Simulation summary

Q: What does PBEsol give for the (100) surface of Ag3PSe4 (space group Pmn21) (7.8 Å film)?
A: The calculated minimum vertical band gap is 1.475 eV.

Q: What does HSE06 give for a Sc₅Ga₂N₇(001) slab (space group C2/m) (13.7 Å thick film)?
A: The calculated minimum vertical band gap is 2.168 eV.

Q: What does HSE06 give for a Pb₄CdS₅(001) slab (space group I4/m) (8.8 Å thick film)?
A: The calculated minimum vertical band gap is 1.929 eV.

Q: What does HSE06 give for a Cs₂NH₅(010) slab (space group Cm) (4.4 Å thick film)?
A: The calculated minimum vertical band gap is 3.261 eV.

Task: estimate the r2SCAN result for RbPtO₆I (space group P312).
Answer: calculated minimum vertical band gap 2.601 eV

Task: estimate the GW (G0W0 from r2SCAN) result for the (100) surface of β-PbO2 (space group P42/mnm) (10.0 Å film).
Answer: calculated minimum vertical band gap 1.374 eV

Task: estimate the HSE06 result for an InScO₃(112̄0) slab (space group R3m) (6.8 Å thick film).
Answer: calculated minimum vertical band gap 4.025 eV

When Ga2Te5 (I4/m) is measured, the smallest direct gap is 1.36 eV (film, optical absorption corrected for scattering).
Task: estimate the HISS result for a two-dimensional structure of Ga₂Te₅ (space group Cmc2₁) (2-layer stack).
Answer: calculated minimum vertical band gap 1.671 eV and orientationally averaged effective hole mass (harmonic average) 0.395 m_0

Task: estimate the HISS result for a sheet of In2SeS (space group P63mc) (1 layer).
Answer: calculated minimum vertical band gap 2.971 eV and orientationally averaged effective hole mass (harmonic average) 4.061 m_0

Task: estimate the r2SCAN+D3(BJ)+SOC result for a two-dimensional structure of Pt₂Se₃Te (space group Pm) (layer number N = 1).
Answer: calculated minimum vertical band gap 1.069 eV

Task: estimate the HSE06 result for a K₂ZrF₆(110) slab (space group C2/c) (11.3 Å thick film).
Answer: calculated minimum vertical band gap 8.059 eV

Task: estimate the HSE06 result for a GaMoO₄F(100) slab (space group P4/nmm) (10.2 Å thick film).
Answer: calculated minimum vertical band gap 4.599 eV

Task: estimate the HISS result for Na₅H₄F (space group C2/m).
Answer: calculated minimum vertical band gap 6.183 eV and orientationally averaged effective hole mass (harmonic average) 1.604 m_0

Q: What does HSE06 give for MgZn₅Se₄Te₂ (space group P31m)?
A: The calculated minimum vertical band gap is 2.233 eV.

Q: What does HSEsol give for a two-dimensional structure of Hf₂ZrS₄Se₂ (space group C2) (layer number N = 1)?
A: The calculated minimum vertical band gap is 2.350 eV.

Task: estimate the PBEsol result for KCN (space group Cc).
Answer: calculated minimum vertical band gap 5.445 eV

Measurements on bulk YCuOSe (P4/nmm) find an optical gap of 2.58 eV (polycrystal, bulk sample).
Q: What does HISS give for an YCuOSe(100) slab (space group P4/nmm) (5.8 Å thick film)?
A: The calculated minimum vertical band gap is 1.471 eV.

Task: estimate the HSE06 result for an InAlTe₃(010) slab (space group P2₁/c) (16.2 Å thick film) (remark: doubtful: the cells may differ in a second way, such as a distortion that only some of them made, so their differences needn't come from the stated change).
Answer: calculated minimum vertical band gap 1.574 eV

In experiments on bulk Ga5PAs4 (alloy, F-43m), the band gap is 1.62 eV (300 K).
Q: What does HSE12s give for a Ga₅PAs₄(100) slab (space group I4̄m2) (7.9 Å thick film)?
A: The calculated minimum vertical band gap is 2.036 eV.

Task: estimate the HSE06 result for MgZnTe₂ (space group Pna2₁).
Answer: calculated minimum vertical band gap 2.740 eV

Measurements on bulk ZnTe (cubic, F-43m) find a band gap of 2.25 eV (300 K).
Q: What does PBEsol give for a ZnTe(112̄0) slab (space group P6₄22) (11.4 Å thick film)?
A: The calculated minimum vertical band gap is 0.432 eV.

Task: estimate the HSEsol+SOC result for the (100) surface of Ag5F3Br2 (space group C2/m) (10.3 Å film).
Answer: calculated minimum vertical band gap 1.406 eV

Q: What does HSE12s give for a CdHg₄SSe₄(010) slab (space group Imm2) (6.5 Å thick film)?
A: The calculated minimum vertical band gap is 1.386 eV.

Q: What does PBEsol give for a GeSi₅(001) slab (space group P2/c) (4.1 Å layer with hydrogen surface passivation)?
A: The calculated minimum vertical band gap is 2.983 eV.